hexagonal WTaSe4 (#187), neutral vacant Ta site, 24-atom cell / PBE+D3(BJ) / electronic DOS in a window of about ±0.4 eV centered on the Fermi energy 0.284 states/eV per atom
monoclinic Ba2As2Se5 (#4) / DFT-PBE / calculated widest gap in the density of states around E_F 1.014 eV / calculated energy of the lowest unoccupied state relative to the highest occupied state 1.014 eV [experiment: band gap = 1.45 eV (monoclinic Ba2As2Se5 type, powder, diffuse reflectance)]
monoclinic MgGeO3 (magnesium metagermanate) (#12) / rigid-ion Morse (force field) (remark: without LO-TO splitting) / maximum zone-center phonon frequency (no LO-TO splitting) 871 cm⁻¹ [experiment: MgGeO3 (R-3): highest zone-centre phonon = 719 cm⁻¹ (powder, 293 K, Raman spectroscopy)]
hexagonal MoTaSe4 (#187) / DFT (LDA) / electronic DOS in a window of about ±0.4 eV centered on the Fermi energy 0.367 states/eV per atom